At the MS0 level, InBi [P4/nmm] (-1.2% biaxial strain in the (100) plane) shows an average volume per atom of 29.5 Å3/atom. Measurements on unstrained InBi (P4/nmm) find a volume of 29.88 Å³/atom (diffraction). At the HSE06 level, Zr₃GeP [P1, triclinic] (Cm order with 38% unlike pairs) shows a DOS within ~0.4 eV of E_F of 0.450 states/eV per atom. According to r2SCAN, cadmium mercury magnesium selenide (CdHg₃MgSe₅) [Imm2, orthorhombic] (at 4.5 GPa) (remark: doubtful) has an imaginary part of the refractive index at 589 nm of 0.441 and an index of refraction n for 193 nm light of 2.188. At the HSE06 level, Pt5Ag [P4/mmm] (+0.8% biaxial strain in the (100) plane) shows a calculated VBM–CBM gap of 0.00 eV. At the HSE06 level, Ca₂MgSi₂O₇ [P4̄2₁m, tetragonal] (remark: doubtful: it includes the strain energy of another functional's geometry) shows a formation energy per atom of -3.11 eV per atom. In experiments on it, the formation enthalpy is -902.3 kcal/mol (akermanite, single crystal, 298 K). According to TM, vanadium chromium carbide (V₂Cr₂C₃) [C2/m, monoclinic] has a DOS within ~0.2 eV of E_F of 0.654 states/eV per atom. At the r2SCAN level, intermetallic Co₂Ni₃Al₃ [Amm2, orthorhombic] (at 10 GPa) (remark: doubtful: it relaxed to a cell whose proportions differ from the given one's by over 8%) shows an average volume per atom of 10.9 Å3/atom. At the GW (G₀W₀@r2SCAN) level, calcium indium arsenide (CaIn₂As₂) [P6₃/mmc, hexagonal] shows a calculated VBM–CBM gap of 0.59 eV. At the CAM-B3LYP+SOC level, tin mercury sulfide (SnHg₃S₄) [P4̄3m, cubic] (-1% biaxial strain in the (001) plane) shows a calculated VBM–CBM gap of 3.34 eV. At the PBEsol level, intermetallic Nb₂Sn [I4/mmm, tetragonal] shows a DOS within ~0.2 eV of E_F of 0.501 states/eV per atom, an average band velocity magnitude at E_F of 4.470 10⁵ m/s, a G_H of 85.72 GPa, a VRH Young's modulus of 219.5 GPa, an elastic stiffness c11 of 250.2 GPa and an elastic stiffness c12 of 129.7 GPa. At the HSE06+D3 level, Ge₂S₃H₂ [R3̄, rhombohedral] (at 6 GPa) shows a volume strain ε_V of -23.54 %. According to r2SCAN, palladium titanium nickel germanide (PdTiNi₂Ge₂) [P6̄m2, hexagonal] has a formation energy per atom of -0.19 eV per atom.